Experiment gives InTe (Fm-3m) a = 6.177 Å (298 K). Experiment gives InTe (tetragonal, I4/mcm) a density of 6.29 g/cm³. Within r2SCAN, InTe [Fm$\bar{3}$m, No. 225] is found to have a lattice constant a of 6.229 Å, a density of 6.662 g/cm³, a mean distance to the nearest neighbour of 3.115 Å and a mean distance from In to its 6 nearest neighbours of 3.115 Å.
Experimentally, unstrained Ni3In (DO19, P63/mmc) has a = 5.33, c = 4.25 Å. Within r2SCAN, Ni$_3$In [P6$_3$/mmc, No. 194] ((11$\bar{2}$0) in-plane biaxial strain of +4.5%) is found to have a lattice constant a of 5.425 Å, a lattice constant c of 4.373 Å, a density of 9.034 g/cm³, a mean distance to the nearest neighbour of 2.494 Å, a shortest distance from Ni to its first shell of neighbours of 2.469 Å and a longest distance from Ni to its first shell of neighbours of 2.959 Å.
When BP (F-43m) is measured, a = 4.538 Å and the density is 2.97 g/cm³ (cubic, theoretical density). zinc-blende BP [F-43m] was studied in HSE06, where its lattice constant a equals 4.524 Å, its density equals 2.998 g/cm³, its mean distance to the nearest neighbour equals 1.959 Å, its shortest distance from B to its first shell of neighbours equals 1.959 Å and its longest distance from B to its first shell of neighbours equals 1.959 Å.
GaAlB$_2$N$_4$ [Pm, No. 6] ((010) in-plane biaxial strain of -1.5%) was studied in r2SCAN, where its lattice constant a equals 4.553 Å, its lattice constant b equals 2.849 Å, its lattice constant c equals 4.963 Å, its density equals 4.497 g/cm³, its mean distance to the nearest neighbour equals 1.654 Å and its shortest distance from N to its first shell of neighbours equals 1.527 Å.
Within r2SCAN+D3(BJ), Ti$_3$S$_3$Se$_2$Te [R3, No. 146] (0.5 GPa) is found to have a lattice constant a of 6.049 Å, a lattice constant c of 18.04 Å, a density of 4.578 g/cm³, a mean distance to the nearest neighbour of 2.471 Å, a shortest distance from Se to its first shell of neighbours of 2.562 Å and a longest distance from Se to its first shell of neighbours of 2.562 Å.
Y2AuZn [Pm] was studied in r2SCAN, where its lattice constant a equals 3.745 Å, its lattice constant b equals 4.589 Å, its lattice constant c equals 5.614 Å, its density equals 7.777 g/cm³, its mean distance to the nearest neighbour equals 2.927 Å and its β of the conventional cell equals 103.1 °.
As measured, NaBF4 (Cmcm) has a = 6.837, b = 6.262, c = 6.792 Å (diffraction, on the paper's own axes). As measured, NaBF4 (Cmcm) at ambient pressure has a density of 2.47 g/cm³ (293.15 K). ferruccite (NaBF4) [Cmcm] (at 3 GPa) was studied in HSE06, where its lattice constant a equals 6.660 Å, its lattice constant b equals 6.023 Å, its lattice constant c equals 6.677 Å, its density equals 2.723 g/cm³, its mean distance to the nearest neighbour equals 1.535 Å and its shortest distance from F to its first shell of neighbours equals 1.392 Å.
YSc$_5$WO$_{12}$ [P1, No. 1] was studied in r2SCAN, where its lattice constant a equals 6.060 Å, its lattice constant b equals 6.154 Å, its lattice constant c equals 6.220 Å, its density equals 5.148 g/cm³, its mean distance to the nearest neighbour equals 2.005 Å and its shortest distance from O to its first shell of neighbours equals 1.902 Å.
When unstrained CaPdF6 (LiSbF6 type, R-3) is measured, the density is 3.81 g/cm³ (X-ray). CaPdF6 [Fm-3m] (+3% biaxial strain in the (111) plane) was studied in r2SCAN, where its lattice constant a equals 8.325 Å, its density equals 3.011 g/cm³, its mean distance to the nearest neighbour equals 1.953 Å, its shortest distance from F to its first shell of neighbours equals 1.910 Å, its longest distance from F to its first shell of neighbours equals 1.910 Å and its strain normal to the (111) plane equals -4.708 %.
Within r2SCAN, MgSi$_2$ [R$\bar{3}$m, No. 166] is found to have a lattice constant a of 3.731 Å, a lattice constant c of 14.24 Å, a density of 2.335 g/cm³ and a mean distance to the nearest neighbour of 2.536 Å.
Ca$_2$Rh$_3$As [R$\bar{3}$m, No. 166] ((0001) in-plane biaxial strain of -1%) was studied in r2SCAN, where its lattice constant a equals 5.468 Å, its lattice constant c equals 12.02 Å, its density equals 7.426 g/cm³, its mean distance to the nearest neighbour equals 2.680 Å, its shortest distance from Rh to its first shell of neighbours equals 2.550 Å and its longest distance from Rh to its first shell of neighbours equals 3.130 Å.
Lu$_2$Ni$_2$Al [Immm, No. 71] was studied in r2SCAN, where its lattice constant a equals 4.104 Å, its lattice constant b equals 5.274 Å, its lattice constant c equals 8.077 Å, its density equals 9.390 g/cm³ and its mean distance to the nearest neighbour equals 2.595 Å.
Within r2SCAN+D3(BJ), SrAu$_2$Te$_2$ [P$\bar{3}$m1, No. 164] is found to have a lattice constant a of 4.666 Å, a lattice constant c of 7.788 Å, a density of 8.332 g/cm³ and a mean distance to the nearest neighbour of 2.833 Å.
Ge$_4$AsP$_3$ [I4mm, No. 107] (9 GPa) was studied in r2SCAN, where its lattice constant a equals 4.943 Å, its lattice constant c equals 11.04 Å, its density equals 5.643 g/cm³, its mean distance to the nearest neighbour equals 2.354 Å, its shortest distance from As to its first shell of neighbours equals 2.418 Å and its longest distance from As to its first shell of neighbours equals 2.517 Å.
Within r2SCAN, MgGa$_2$HfO$_6$ [R3, No. 146] is found to have a lattice constant a of 5.135 Å, a lattice constant c of 13.78 Å, a density of 6.941 g/cm³, a mean distance to the nearest neighbour of 1.948 Å, a shortest distance from Hf to its first shell of neighbours of 2.029 Å and a longest distance from Hf to its first shell of neighbours of 2.155 Å.
Within r2SCAN, Mo$_4$Ir$_3$Pt [Cmm2, No. 35] is found to have a lattice constant a of 5.501 Å, a lattice constant b of 8.880 Å, a lattice constant c of 4.851 Å, a density of 16.19 g/cm³ and a mean distance to the nearest neighbour of 2.707 Å.
Within r2SCAN, Ti$_3$MnFe$_2$ [P4/mmm, No. 123] (8 GPa) is found to have a lattice constant a of 2.910 Å, a lattice constant c of 8.774 Å, a density of 6.932 g/cm³, a mean distance to the nearest neighbour of 2.521 Å, a shortest distance from Mn to its first shell of neighbours of 2.532 Å and a longest distance from Mn to its first shell of neighbours of 2.532 Å.
Mg$_3$RhCu$_2$ [P$\bar{3}$m1, No. 164] was studied in r2SCAN, where its lattice constant a equals 4.387 Å, its lattice constant c equals 5.397 Å, its density equals 5.593 g/cm³ and its mean distance to the nearest neighbour equals 2.659 Å.
CsRbK2Au2Sb2 [Pm] (-1.5% biaxial strain in the (001) plane) was studied in r2SCAN, where its lattice constant a equals 6.467 Å, its lattice constant b equals 6.810 Å, its lattice constant c equals 7.087 Å, its density equals 5.233 g/cm³, its mean distance to the nearest neighbour equals 3.129 Å and its shortest distance from Au to its first shell of neighbours equals 2.658 Å.
Ga$_2$Al$_4$N$_3$P$_3$ [Cm, No. 8] was studied in HSE06, where its lattice constant a equals 18.14 Å, its lattice constant b equals 3.489 Å, its lattice constant c equals 5.698 Å, its density equals 3.522 g/cm³, its mean distance to the nearest neighbour equals 2.024 Å and its β of the conventional cell equals 90.22 °.
Cs$_2$YbCl$_4$ [I4/mmm, No. 139] (4.5 GPa) was studied in HSE06 (remark: doubtful), where its lattice constant a equals 5.174 Å, its mean distance to the nearest neighbour equals 2.786 Å, its shortest distance from Cl to its first shell of neighbours equals 2.587 Å and its longest distance from Cl to its first shell of neighbours equals 2.687 Å.
Within HSE06, BaZrP$_2$O$_8$ [P$\bar{3}$m1, No. 164] is found to have a lattice constant a of 5.273 Å, a lattice constant c of 7.602 Å, a density of 3.796 g/cm³ and a mean distance to the nearest neighbour of 1.691 Å.
Within r2SCAN, ZrAuCu$_4$ [F$\bar{4}$3m, No. 216] ((111) in-plane biaxial strain of -0.8%) is found to have a lattice constant a of 6.898 Å, a density of 10.98 g/cm³, a mean distance to the nearest neighbour of 2.566 Å, a shortest distance from Cu to its first shell of neighbours of 2.420 Å, a longest distance from Cu to its first shell of neighbours of 2.458 Å and a strain normal to the (111) plane of 0.645 %.
NbBrCl [P3m1, No. 156] was studied in r2SCAN+D3(BJ) (remark: doubtful: the cells may be in different spin or electronic states, so their differences needn't come from the stated change), where its lattice constant a equals 3.263 Å and its lattice constant c equals 6.844 Å.